trigonal VWN2 (space group P-3m1) | MACE-MPA-0 (machine-learned potential) | lowest optical phonon at the zone centre (negative if imaginary): 124.3 cm⁻¹
NiWO4 (space group P2/c), +0.75% uniaxial strain along [001] | PET-OMat-S (machine-learned potential) | volume: 11.2 Å³/atom; vs experimental value: unstrained NiWO4 (P2/c): volume = 10.65 Å³/atom (diffraction)
2H-lead iodide, biaxially strained by -2.25% in the (0001) plane | r²SCAN+D3(BJ) | volume: 41.9 Å³/atom; vs experimental value: unstrained PbI2 (P-3m1): volume = 41.79 Å³/atom (diffraction)
MoTe4Br (space group P-1), at 4 GPa | PBE0@PBE | calculated band gap: 1.58 eV
SnO2 (space group P3121), -0.5% biaxial strain in the (10-10) plane | PBE0 (remark: doubtful: it includes the strain energy of another functional's geometry) | energy relative to the unstrained cell: -0.229 meV/atom
rhombohedral B2NAs (space group R3m) | DFT-PBE | volume: 9.9 Å³/atom
wurtzite GaP (space group P63mc), -0.8% biaxial strain in the (10-10) plane | DFT (LDA) | mean electron mass: 0.17 m_e; vs experimental value: GaP (F-43m): electron mass = 0.25 m_e (n-type, cyclotron mass, B along [100], pulsed-field cyclotron resonance)
cubic KCu3VS4 (space group P-43m) | DFT-PBEsol | net moment: 0.11 μB/atom